DFT results

rock-salt tin telluride, after r2SCAN+rVV10 structural relaxation
functional: RPA
remark: from white Sn
formation enthalpy: -0.3 eV per atom
measured: formation enthalpy = -60.7 kJ/mol (298 K)

hexagonal SmPd₂Al₃ in P6/mmm
functional: vdW-DF3-opt2
formation enthalpy: -0.9 eV per atom

orthorhombic silicon phosphide in Cmc2₁
functional: r2SCAN+D4
formation enthalpy: -0.2 eV per atom
measured: formation enthalpy = -15 kcal/mol

lakargiite (calcium zirconate)
functional: rVV10
formation enthalpy: -3.5 eV per atom
measured: formation enthalpy = -1766.9 kJ/mol, or -3.6625 eV/atom (298 K)

orthorhombic barium nickel fluoride in Cmc2₁
functional: DFT-LDA
formation enthalpy: -3.0 eV per atom

rock-salt nickel oxide
functional: HSE06+D3
remark: D3 may have made this false
formation enthalpy: -1.5 eV per atom
measured: formation enthalpy = -239.7 kJ/mol (298 K, Kubaschewski thermochemical tables)

beta-gallium oxide in C2/m
functional: r²SCAN
formation enthalpy: -2.1 eV per atom
measured: formation enthalpy = -260.3 kcal/mol (β, 298 K)

olivine lithium nickel phosphate
functional: vdW-DF2
formation enthalpy: -2.0 eV per atom

tetragonal CsAuI₃ perovskite in I4/mmm
functional: HSE
formation enthalpy: -0.8 eV per atom

NaNO2 in Imm2
functional: r²SCAN
formation enthalpy: -0.9 eV per atom
measured: formation enthalpy = -85.9 kcal/mol, or -0.931 eV/atom (298 K)

iron pyrite (FeS₂)
functional: vdW-DF2
formation enthalpy: -0.5 eV per atom
measured: formation enthalpy = -171.5 kJ/mol (298 K)

rhombohedral bismuth telluride
functional: MACE-MPA-0 (a learned potential that was trained on PBE), at its own relaxed structure and not DFT's
formation enthalpy: -0.3 eV per atom
measured: formation enthalpy = -79.21 kJ/mol (powder, 298 K, EMF of concentration cells)

cubic AlV₄S₈ in F-43m
functional: BLYP
formation enthalpy: -1.0 eV per atom

Dy2S3 in Pnma
functional: vdW-DF-cx
formation enthalpy: -2.2 eV per atom

L21 Co₂TiSn
functional: r²SCAN
formation enthalpy: -0.4 eV per atom
measured: formation enthalpy = -154 kJ/mol (powder, 298 K, high-temperature direct synthesis calorimetry)

rutile iron(II) fluoride in P4₂/mnm
functional: optB88-vdW
formation enthalpy: -2.1 eV per atom
measured: formation enthalpy = -711.3 kJ/mol (298 K)

monoclinic aluminum chloride in C2/m
functional: r2SCAN+D4
formation enthalpy: -1.8 eV per atom
measured: formation enthalpy = -163.8 kcal/mol, or -1.776 eV/atom (298 K)

SrFe12O19 in P63/mmc
functional: r2SCAN+D3
remark: D3 may have made this false
formation enthalpy: -1.8 eV per atom

δ-CsPbI3 in Pnma
functional: PBE0
formation enthalpy: -1.2 eV per atom
measured: formation enthalpy = -538.9 kJ/mol (solution calorimetry in DMSO)

cubic BAs in F-43m
functional: r2SCAN+rVV10
formation enthalpy: -0.1 eV per atom

CrB-type ZrNi
functional: rVV10
formation enthalpy: -0.5 eV per atom
measured: formation enthalpy = -97.1 kJ/mol (powder, calorimetry)

tetragonal TlAgTe₂ in I-4m2
functional: PBE0
formation enthalpy: 0.0 eV per atom
measured: formation enthalpy = -62.1 kJ/mol, or -0.1609 eV/atom (298 K, EMF)

B2 ScRh
functional: BEEF-vdW, with its ensemble's spread
formation enthalpy: -1.0 eV per atom
measured: formation enthalpy = -189 kJ/mol (powder, direct synthesis calorimetry)

hexagonal praseodymium(III) oxide
functional: r2SCAN0
formation enthalpy: -3.6 eV per atom
measured: formation enthalpy = -1810 kJ/mol (powder, 298 K, solution calorimetry)